crystal & space group & system & method & remark & maximum zone-center phonon frequency (no LO-TO splitting) [1/cm] & measured \\
\hline
SrCaO2 & Pnma & - & r²SCAN+D3(BJ)-ATM & without LO-TO splitting & 580 & - \\
Mn2InSn & P4/mmm & - & PET-OMat-S (machine-learned potential) & not the ground state; without LO-TO splitting & 192 & - \\
FeIr$_2$Rh & #119 & - & HSE & without LO-TO splitting & 221 & - \\
Bi$_2$VSbO$_8$ & #82 & under an applied pressure of 20 GPa & GGA-PBEsol & without LO-TO splitting & 797 & - \\
MgCd$_3$S$_4$ & #215 & - & GGA-PBEsol & without LO-TO splitting & 331 & - \\
MgSb$_4$O$_8$ & #2 & fixed MgBi$_4$O$_8$ cell & r²SCAN & without LO-TO splitting & 618 & - \\
Sr$_2$Bi$_3$ & #71 & fixed Ba$_2$Bi$_3$ cell & PET-OMat-S (machine-learned potential) & without LO-TO splitting & 97 & - \\
hexagonal La2O3 & P-3m1 & -0.75% uniaxial strain along [1-100] & r²SCAN & without LO-TO splitting & 442 & unstrained La2O3 (P-3m1): highest zone-centre phonon 408 cm⁻¹ (single crystal, Raman spectroscopy) \\
Tl$_2$CdZnF$_6$ & #123 & - & SevenNet-0 (machine-learned potential) & without LO-TO splitting & 446 & - \\
MgCd$_2$Zn$_5$Te$_8$ & #156 & - & GGA-PBEsol & without LO-TO splitting & 283 & - \\
MgHgSe$_2$ & #166 & - & GGA-PBEsol & without LO-TO splitting & 249 & - \\
NiNb & P21/m & - & vdW-DF-cx & without LO-TO splitting & 267 & - \\
2H-TaSe2 & P63/mmc & +2.25% shear strain between [1-100] and [0001] & rVV10 & without LO-TO splitting & 250 & - \\
RbNa$_2$P & #225 & - & GGA-PBEsol & doubtful: two programs disagree under PBEsol; without LO-TO splitting & 157 & - \\
PdPt$_2$Sb$_2$ & #166 & +1% uniaxial strain parallel to [1$\bar{1}$00] & r²SCAN & without LO-TO splitting & 179 & - \\
MgW$_2$Si$_2$ & #127 & - & PET-OMat-S (machine-learned potential) & without LO-TO splitting & 505 & - \\
magnesium indium telluride (MgIn$_2$Te$_4$) & #111 & - & GGA-PBEsol & without LO-TO splitting & 263 & - \\
Cd$_2$Fe$_3$Si & #166 & - & HSE & without LO-TO splitting & 402 & - \\
RbBrF$_2$ & #194 & - & HISS & without LO-TO splitting & 521 & - \\
K$_3$SbTe$_4$ & #217 & - & GGA-PBEsol & without LO-TO splitting & 183 & - \\
K$_2$BaSnI$_6$ & #146 & +1.6% [11$\bar{2}$0] uniaxial strain, lateral dimensions fixed & r²SCAN & without LO-TO splitting & 105 & - \\
C2H2O4 & P21/c & at 3 GPa & HSE06+D3(BJ) & without LO-TO splitting & 2929 & - \\
MgIn2SnAs4 & I-42m & +1.5% biaxial strain in the (001) plane, other dimensions held & GGA-PBEsol & without LO-TO splitting & 270 & - \\
Y$_3$Ni$_2$Au & #123 & fixed Y$_3$Ni$_2$Cu cell & GGA-PBEsol & without LO-TO splitting & 192 & - \\